Computed values

Calculations on BSe3Y4 in R-3m with DFT (r2SCAN) yield an average volume per atom of 23.0 Å^3/atom.
Calculations on the Ce-Sn compound Ce3Sn in Pm-3m with DFT (r2SCAN) yield an average volume per atom of 28.9 Å^3/atom. As measured, it has a volume of 29.90 Å³/atom (diffraction).
Calculations on LaOPZn in P4/nmm with hybrid DFT (HSE06) yield an average volume per atom of 18.2 Å^3/atom.
Calculations on barium lanthanum aluminum oxide (BaLaAlO4) in P212121 with r2SCAN+rVV10 yield an average volume per atom of 14.8 Å^3/atom.
With DFT (r2SCAN), we obtain for hafnium zirconium carbide (HfZr5C5) in C2/m an average volume per atom of 14.2 Å^3/atom.
Calculations on GeIn3O6 in Cmc21 with DFT (r2SCAN) yield an average volume per atom of 13.0 Å^3/atom.
Calculations on the Sr-Mg-Ag compound Sr2Mg5Ag5 in Pmmm with DFT (r2SCAN) yield an average volume per atom of 23.5 Å^3/atom.
Calculations on MgB2O4 (magnesium metaborate) in C2/c with DFT (r2SCAN) yield an average volume per atom of 7.8 Å^3/atom.
Calculations on potassium cadmium tin oxide (K2CdSnO4) in C2 with DFT (r2SCAN) yield an average volume per atom of 17.8 Å^3/atom.
Calculations on the Li-Ca-Ni compound LiCa3Ni in Pnma with DFT (r2SCAN) yield an average volume per atom of 28.8 Å^3/atom.
With DFT (r2SCAN), we obtain for half-Heusler MgNiSb an average volume per atom of 18.3 Å^3/atom.
With DFT (r2SCAN), we obtain for niobium cobalt germanide (Nb6Co16Ge7) in Fm-3m an average volume per atom of 12.7 Å^3/atom.
Calculations on LiErS2 in R-3m with DFT (r2SCAN) yield an average volume per atom of 19.9 Å^3/atom.
With DFT (r2SCAN), we obtain for B1 yttrium antimonide an average volume per atom of 29.9 Å^3/atom. As measured, it has a volume of 29.28 Å³/atom (diffraction).
Calculations on Al2GeMo3Si3 in I4mm with r2SCAN+rVV10 yield an average volume per atom of 14.2 Å^3/atom.
With r2SCAN+rVV10, we obtain for cadmium beryllium telluride (Cd3BeTe4) in I-42m an average volume per atom of 31.1 Å^3/atom.